Calculations on Li2CuAsS4 [I-4] with DFT-r2SCAN yield a volume of 19.6 Å³/atom.
With DFT-r2SCAN, we obtain for orthorhombic BaCu₂P₄ [Fddd, No. 70] a volume of 18.8 Å³/atom.
With BEEF-vdW, we obtain for tetragonal Nb₃Ir₄Ga [I4/mmm, No. 139] a volume of 15.9 Å³/atom.
With DFT-r2SCAN, we obtain for hexagonal Mn₃Co₂Si₃ [P6₃/mcm, No. 193] a volume of 11.9 Å³/atom.
With DFT-HSE06, we obtain for ZnGa2GeP4 [I-42m] a volume of 20.2 Å³/atom.
Calculations on tetragonal NdOsSi [P4/nmm, No. 129] with r2SCAN+rVV10 yield a volume of 20.5 Å³/atom.
With DFT-r2SCAN, we obtain for tetragonal TaWC [P4/nmm, No. 129] a volume of 13.0 Å³/atom.
Measurements on CaIrO3 (Cmcm) find a volume of 11.31 Å³/atom (293 K, diffraction). With DFT-r2SCAN, we obtain for monoclinic calcium iridate [C2/m, No. 12] a volume of 12.1 Å³/atom.
Calculations on Pt9As6Te2 [Fm-3m] with r2SCAN+rVV10 yield a volume of 20.8 Å³/atom.
Calculations on monoclinic Li₄Lu₅Zr₁₀N₂₀ [C2/m, No. 12] with DFT-PBEsol yield a volume of 12.3 Å³/atom.
Calculations on hexagonal Ba₉Fe₃N₁₀ [P6₃/m, No. 176] with DFT-r2SCAN yield a volume of 21.1 Å³/atom.
Calculations on trigonal Au₅Bi₂Sb₄ [P-3m1, No. 164] with r2SCAN+D4 yield a volume of 24.6 Å³/atom.